Computed values

| formula | symmetry | case | experiment | functional | remark | result |
|---|---|---|---|---|---|---|
| ordered Cd0.5Zn0.5Te | P3m1 | - | - | TPSS | - | directionally averaged hole effective mass (harmonic mean) 0.237 m_0 |
| Y2O3 | R-3c | ε_biax = +1.5% in the (0001) plane | - | DFT (PBEsol) | doubtful | directionally averaged hole effective mass (harmonic mean) 2.425 m_0 |
| B2AlP2Sb | P3m1 | - | - | GW (G₀W₀@PBE) | - | theoretical Eg^dir 1.484 eV |
| Ga2Al2SbPAs2 | Aem2 | - | - | mBJ | - | electron effective mass m* 0.19 m_0 |
| TiTa2 | P-3m1 | - | - | DFT (PBEsol) | - | wavenumber of the lowest-lying optical phonon at the Brillouin zone centre (negative if imaginary) 86.57 cm^-1 |
| TiGeO4 | F-43m | - | - | r2SCAN meta-GGA | - | theoretical Eg^dir 4.772 eV |
| matlockite-type BaFCl | P4/nmm | - | - | DFT (PBE) | without LO-TO splitting | highest Γ-point phonon frequency 270 cm^-1 |
| fluorite-type GeO2 | - | - | GeO2 (P42/mnm): volume = 9.21 Å³/atom (diffraction) | SevenNet-l3i5 (machine-learned potential) | - | volume per atom 9.5 Å3/atom |
| AlN | P63/mmc | - | - | optB88-vdW | - | directionally averaged hole effective mass (harmonic mean) 1.911 m_0 |
| PVO4 | Cmmm | - | PVO4 (Cmcm): ordered moment = 0.8 μB (for V, 2 K, neutron powder diffraction) | DFT (PBEsol) | not the ground state; doubtful | highest spin moment of any atom 0.921 μ_B |
| Ga2SbB3N6 | P3m1 | - | - | PET-OMat-S (machine-learned potential) | - | wavenumber of the lowest-lying optical phonon at the Brillouin zone centre (negative if imaginary) 35.43 cm^-1 |
| NiAg2Zn | P4/mmm | - | - | DFT (PBEsol) | - | density of states within about 0.2 eV of the Fermi energy 0.285 states/eV per atom; mean carrier speed at the Fermi energy 6.395 10⁵ m/s; GH 53.79 GPa; Hill Young's modulus EH 143.2 GPa; second-order elastic constant C11 187.6 GPa; second-order elastic constant C12 121.7 GPa |
| CoSi | Fm-3m | - | - | RPBE | doubtful: it includes the strain energy of another functional's geometry | total energy with respect to the Pmmn structure 514.5 meV/atom |
| 2H-Ag | - | - | Ag (Fm-3m): Poisson's ratio = 0.38 (bulk), longitudinal speed of sound = 3650 m/s, or 3.65 km/s (298 K), transverse speed of sound = 1.61 km/s (isotropic), Debye temperature = 227 K (from the heat capacity) | DFT-LDA | - | second-order elastic constant C33 211.8 GPa; second-order elastic constant C44 30.04 GPa; νH 0.367; longitudinal wave velocity of the polycrystalline aggregate 4.127 km/s; polycrystalline shear wave velocity 1.891 km/s; ΘD (elastic) 250.1 K |
| SnSi5 | P3m1 | +1% (0001) biaxial strain, out-of-plane dimension fixed | - | GFN1-xTB (tight binding) | - | energy relative to the unstrained structure 2.443 meV/atom; avg. in-plane stress (+ = tension) 1.642 GPa |
| NaSbBr2Cl2 | Pm | ε_biax = +2% in the (100) plane | - | PET-MAD-S 1.6+D3(BJ) (machine-learned potential) | - | energy relative to the unstrained structure 2.543 meV/atom; avg. in-plane stress (+ = tension) 0.667 GPa |
| CoNi4Si10 | R-3m | - | - | DFT-LDA | - | density of states within about 0.4 eV of the Fermi energy 0.221 states/eV per atom |
| BaSrHf2O6 | P4/mmm | -1% uniaxial strain parallel to [110] | - | HSE06@PBE | - | theoretical energy band gap 5.38 eV |
| Al2CO | R3m | - | - | DFT (PBE) | - | E_form -1.09 eV/atom |
| GdPtAl | Pnma | - | - | PBE+U | - | net spin moment 2.42 μB per atom |
| MnFe4Co5 | P2/m | - | - | DFT (PBEsol) | doubtful | density of states within about 0.2 eV of the Fermi energy 1.591 states/eV per atom; spin polarisation near the Fermi level 28.03 %; highest spin moment of any atom 1.904 μ_B |
| In | I-43m | - | In (I4/mmm): band gap = 0 eV (a metal, no gap) | PBE+D3 | - | theoretical energy band gap 0.00 eV |
| Ag6Cl5I | Cmmm | - | - | DFT (PBE) | - | directionally averaged hole effective mass (harmonic mean) 0.496 m_0 |
| ordered Sc0.5In0.5N | Cm | - | - | DFT (PBEsol) | - | shortest bond length from In to its first coordination sphere 2.268 Å; largest In–ligand distance in the first coordination shell 2.364 Å |
| TiPt2S2Se4 | - | sheet, -2% uniaxial strain along a shortest lattice vector | - | DFT-LDA | doubtful | electron effective mass m* 0.78 m_0 |
| Fe3CoMn3 | Cm | ε_biax = +1% in the (100) plane | - | r2SCAN meta-GGA | doubtful | density of states within about 0.2 eV of the Fermi energy 1.490 states/eV per atom; energy relative to the unstrained structure 2.800 meV/atom; avg. in-plane stress (+ = tension) 4.290 GPa |
| CaHfO3 | Pm-3m | on the lattice of CaTiO3 | - | r2SCAN meta-GGA | - | directionally averaged hole effective mass (harmonic mean) 0.531 m_0 |
| TiPBr | P-6m2 | ε_biax = +0.75% in the (0001) plane | - | rVV10 | - | energy relative to the unstrained structure 1.173 meV/atom; avg. in-plane stress (+ = tension) 1.046 GPa |
| CsRbCl8 | Pc | - | - | DFT-LDA | doubtful | directionally averaged hole effective mass (harmonic mean) 5.720 m_0 |
| ScGe2SbTe5 | P3m1 | ε_biax = -3% in the (0001) plane | - | HSE06 hybrid DFT | - | theoretical energy band gap 0.46 eV |
| InGa5N6 | Cm | ε_biax = +3% in the (001) plane | - | HSE06@PBE | - | theoretical energy band gap 2.15 eV |
| trigonal Ge2Sb2Te5 | - | - | density = 6.441 g/cm³ (trigonal, X-ray density), a = 4.226, c = 17.281 Å (trigonal, single crystal) | rev-vdW-DF2 | - | mass per unit volume 6.296 g/cc; ⟨dNN⟩ 3.002 Å; lattice parameter a 4.275 Å; lattice parameter c 17.11 Å; mean bond length between the Sb site and its 6 nearest neighbours 3.103 Å |